Simulation summary

crystal	symmetry	case	method	computed band gap [eV]	measured
RuNiGeSi	Pm, no. 6	-1% (001) biaxial strain	GGA-PBE	0.00	-
Mg3SeTe2	Imm2, no. 44	+1.5% (010) biaxial strain	HSE06@PBE	2.88	-
Cd6SeTe5	P-3m1, no. 164	-	PBEsol+D3	0.00	-
PbSnHf2O6	P4/mmm	-	mBJ	2.98	-
w-boron nitride	-	-	GW (G₀W₀@PBE)	6.82	BN (hexagonal, P63/mmc): band gap 6.4 eV (approximate)
Mg2In2O5	P63/mmc, no. 194	-2% (11-20) biaxial strain	GGA-PBE	1.38	-
magnesium germanium nitride	P3m1, no. 156	+1.5% [0001] uniaxial strain	DFT-LDA	0.36	MgGeN2 (Pna21): band gap 4.28 eV (film, optical transmittance)
PbSb2O6-type calcium metaantimonate	-	-	GGA-PBE	2.68	band gap 3.6 eV (layered structure)